First-principles data

We ran PET-MAD-S 1.6 (machine-learned potential) on the tin silicide SnSi$_2$ (space group Cm, #8) and found that its shear modulus (Hill average) is 37.32 GPa and its Young's modulus (Hill average) is 94.18 GPa.

We ran r2SCAN+D4 on caesium calcium hydride (space group Pm$\bar{3}$m, #221) (+1% isotropic strain within the (111) plane) and found that its volume is 19.6 Å³/atom.

We ran LDA on hexagonal WNbP2Br2 (space group P-6m2) and found that its density of states within about 0.2 eV of the Fermi level is 0.712 states/eV per atom.

We ran PBEsol on the gold copper gallium oxide AuCuGa$_2$O$_4$ (space group P$\bar{6}$m2, #187) (remark: doubtful: the gap is so narrow that the bands may be inverted) and found that its hole mass (harmonic mean over directions) is 0.415 m_e.

We ran PBEsol on Cu3Au-type MnPt$_3$ and found that its volume is 14.5 Å³/atom. When it is measured, the volume is 14.83 Å³/atom (diffraction).

We ran LDA on gallium monotelluride (space group P6$_3$/mmc, #194) (in the GaSe lattice) and found that its density of states within about 0.2 eV of the Fermi level is 0.051 states/eV per atom.

When NaBiS2 (space group P4/mmm) is calculated with LDA (VWN) (remark: doubtful: it includes the strain energy of another functional's geometry), the energy relative to the R-3m structure is 74.87 meV/atom.

When barium aluminum tantalate (space group Fm$\bar{3}$m, #225) is calculated with LDA (remark: without LO-TO splitting), the highest zone-center phonon frequency is 790 cm-1.